compound  symmetry  method  remark  result  experimental value
2H-CuFeO2  P6_3/mmc, no. 194  r2SCAN+U  -  highest phonon frequency 728 cm-1; mean phonon frequency 328 cm-1; Debye temperature of the mean phonon frequency 629 K; widest phonon gap 65 cm-1; zero point energy 60.9 meV/atom; isochoric specific heat at 298 K 0.521 J/(g K)  -
filled skutterudite LaRu4As12  -  DFT-r2SCAN  -  highest phonon frequency 288 cm-1; mean phonon frequency 185 cm-1; Debye temperature of the mean phonon frequency 354 K; widest phonon gap 0 cm-1; zero point energy 34.3 meV/atom; isochoric specific heat at 298 K 0.274 J/(g K)  Debye temperature = 355 K (polycrystal, calorimetric, relaxation calorimetry)
MoO2Te  P-1  r2SCAN+U  may be too low, without LO-TO splitting  highest phonon frequency 524 cm-1  -
SrRhRuO6  P312, no. 149  DFT-r2SCAN  may be too low, without LO-TO splitting  highest phonon frequency 654 cm-1  -
Ag2PO3F  C2/c, no. 15  DFT-r2SCAN  -  highest phonon frequency 1148 cm-1; highest longitudinal phonon frequency at gamma 1147 cm-1; mean phonon frequency 360 cm-1; Debye temperature of the mean phonon frequency 690 K; widest phonon gap 227 cm-1; zero point energy 66.9 meV/atom  -
BaSr2GaO4F  I4/mcm  DFT-r2SCAN  -  highest phonon frequency 678 cm-1; highest longitudinal phonon frequency at gamma 678 cm-1; mean phonon frequency 262 cm-1; Debye temperature of the mean phonon frequency 502 K; widest phonon gap 143 cm-1; zero point energy 48.7 meV/atom  -
manganochromite (MnCr2O4)  -  r2SCAN+U  -  highest phonon frequency 683 cm-1; mean phonon frequency 397 cm-1; Debye temperature of the mean phonon frequency 761 K; widest phonon gap 12 cm-1; zero point energy 73.8 meV/atom; isochoric specific heat at 298 K 0.572 J/(g K)  -
Ti3Ge  I-4, no. 82  DFT-r2SCAN  -  highest phonon frequency 320 cm-1; mean phonon frequency 201 cm-1; Debye temperature of the mean phonon frequency 385 K; widest phonon gap 7 cm-1; zero point energy 37.4 meV/atom; isochoric specific heat at 298 K 0.424 J/(g K)  -